HSE06, as a correction to r2SCAN+rVV10 gives the Ga2SnTe (110) surface (space group I-42d) an IP (HSE06) of 4.68 eV and an EA (HSE06) of 3.80 eV. HSE06, as a correction to r2SCAN+rVV10 gives the TbH2Br (0001) surface (space group R-3m) (remark: 4f levels left out) an IP (HSE06) of 5.62 eV and an EA (HSE06) of 3.23 eV. HSE06, as a correction to r2SCAN+rVV10 predicts that the Mg2HgTe3 (010) surface (space group Cc) has an IP (HSE06) of 6.09 eV and a HSE06 electron affinity of the most stable surface of 4.01 eV. HSE06, as a correction to r2SCAN+rVV10 predicts that the LaSc3Te6 (30-1) surface (space group P21/m) has an IP (HSE06) of 5.37 eV and a HSE06 electron affinity of the most stable surface of 4.89 eV. HSE06, as a correction to r2SCAN+rVV10 gives the Cd2NiTeO6 (011) surface (space group P21/c) (remark: about 1.3 eV more on a face of like energy) an IP (HSE06) of 6.79 eV and a HSE06 electron affinity of the most stable surface of 3.90 eV. HSE06, as a correction to r2SCAN+rVV10 predicts that the silicon disulfide (001) surface (space group P42/nmc) has an IP (HSE06) of 6.23 eV and an EA (HSE06) of 3.72 eV. HSE06, as a correction to r2SCAN+rVV10 predicts that the LiGeSbSe3 (11-20) surface (space group P3m1) has an IP (HSE06) of 4.88 eV and an EA (HSE06) of 3.92 eV. HSE06, as a correction to r2SCAN+rVV10 gives the CdIn2Te2Se2 (100) surface (space group C2) an IP (HSE06) of 6.31 eV and a HSE06 electron affinity of the most stable surface of 4.73 eV. HSE06, as a correction to r2SCAN+rVV10 predicts that the Zn3BeTe4 (110) surface (space group P-43m) has an IP (HSE06) of 5.64 eV and an EA (HSE06) of 2.86 eV. HSE06, as a correction to r2SCAN+rVV10 predicts that the Rb2PtTe2 (011) surface (space group Immm) has an IP (HSE06) of 3.64 eV and a HSE06 electron affinity of the most stable surface of 1.94 eV. HSE06, as a correction to r2SCAN+rVV10 gives the (110) surface of CoNbO4 (space group C2/m) an IP (HSE06) of 7.84 eV and an EA (HSE06) of 4.48 eV. HSE06, as a correction to r2SCAN+rVV10 gives the MoSb2O6 (001) surface (space group C2/m) (remark: the crystal distorts in a learned potential) an IP (HSE06) of 6.99 eV and an EA (HSE06) of 4.50 eV. HSE06, as a correction to r2SCAN+rVV10 gives the PtGeSe (100) surface (space group Pca21) an IP (HSE06) of 5.69 eV and an EA (HSE06) of 4.60 eV. HSE06, as a correction to r2SCAN+rVV10 gives the calcium oxide (100) surface (against: CdTe) an IP (HSE06) of 4.98 eV and an EA (HSE06) of -0.33 eV. In the lab, CaO (Fm-3m) shows an electron affinity of 1 eV. HSE06, as a correction to r2SCAN predicts that the M-yttrium tantalate (021) surface (against: SiC) has an IP (HSE06) of 7.89 eV and an EA (HSE06) of 2.18 eV. HSE06, as a correction to r2SCAN+rVV10 gives the (100) surface of Cu2ZnSiTe2S2 (space group C2) an IP (HSE06) of 5.03 eV and an EA (HSE06) of 3.20 eV. HSE06, as a correction to r2SCAN+rVV10 gives the CaMn2Bi2 (11-1) surface (space group P21/m) (remark: about 0.4 eV less on a face of like energy) an IP (HSE06) of 3.98 eV and an EA (HSE06) of 3.64 eV. HSE06, as a correction to r2SCAN+rVV10 gives the (110) surface of Ag2In2Te3S (space group C2) an IP (HSE06) of 5.52 eV and a HSE06 electron affinity of the most stable surface of 4.34 eV. HSE06, as a correction to r2SCAN+rVV10 gives the 2H beta-gallium selenide (0001) surface an IP (HSE06) of 5.35 eV and an EA (HSE06) of 3.59 eV. Experimentally, GaSe (P-6m2) has an ionisation energy of 5.4 eV (ultraviolet photoemission in ultrahigh vacuum). Experimentally, GaSe (phase not stated) has an electron affinity of 3.35 eV. HSE06, as a correction to r2SCAN+rVV10 gives the (11-20) surface of YInO3 (space group P63cm) an IP (HSE06) of 6.64 eV and an EA (HSE06) of 3.04 eV. HSE06, as a correction to r2SCAN+rVV10 predicts that the ordered Ga0.75Al0.25Sb (110) surface (space group P-43m) has an IP (HSE06) of 4.88 eV and a HSE06 electron affinity of the most stable surface of 3.73 eV. HSE06, as a correction to r2SCAN+rVV10 gives the RbAg3Te2 (001) surface (space group C2/m) an IP (HSE06) of 2.96 eV and a HSE06 electron affinity of the most stable surface of 1.96 eV. HSE06, as a correction to r2SCAN+rVV10 gives the (110) surface of Ag3InGa2Te6 (space group I-4) an IP (HSE06) of 5.38 eV and a HSE06 electron affinity of the most stable surface of 4.08 eV. HSE06, as a correction to r2SCAN+rVV10 gives the Zn3BeSe4 (110) surface (space group I-42m) (against: TiO2) an IP (HSE06) of 6.31 eV and an EA (HSE06) of 3.18 eV.